First-principles data

Compound & Symmetry & System & Method & Remark & Result & experiment \\
\hline
Ba2SrTi3O9 & P-3m1 & - & rigid-ion Morse (force field) & - & C44 76.98 GPa; Voigt-Reuss-Hill Poisson ratio ν_VRH 0.270; longitudinal acoustic velocity (polycrystalline average) 7.044 km s⁻¹; polycrystalline transverse sound velocity 3.956 km s⁻¹; θD^el 563.6 K & - \\
tetragonal Al1 C2 Lu1 Mg1 & P4̄m2 & - & PET-OMAD-S (machine-learned potential) & - & formation enthalpy 0.1 eV atom⁻¹ & - \\
epsilon-Ag2V4O11 & C2/m & +3% uniaxial strain along [001] & DFT-PBE & doubtful & conduction-band effective mass 1.48 m0 & - \\
hexagonal Al1 Bi1 O6 Sc2 & P6̄m2 & - & DFT-PBEsol & - & mean atomic volume 13 Å³/atom & - \\
hexagonal C1 P2 Sc2 Zn2 & P6̄m2 & - & PET-OMAD-S (machine-learned potential) & without LO-TO splitting & top zone-centre optical mode 719 cm-1 & - \\
orthorhombic Al2 Nb1 Ru3 & Cmmm & under uniaxial strain of +2.4% in the [001] direction & DFT-PBEsol & - & mean density of states in a window of roughly ±0.2 eV centred on EF 0.388 states/eV per atom; strain energy 7.274 meV/atom; σ_uniaxial (tensile > 0) 6.871 GPa & - \\
ringwoodite (Mg₂SiO₄) & - & - & DFT-PBEsol & without LO-TO splitting & top zone-centre optical mode 810 cm-1 & highest zone-centre phonon 834 cm⁻¹ (Raman) \\
monoclinic As1 Hg1 In1 S3 & Cc & cell parameters taken from AgHgAsS₃ & PBE0@PBE & doubtful: the step to a band edge, which was taken from another method's bands, may not hold here & computed energy gap 1.1 eV & - \\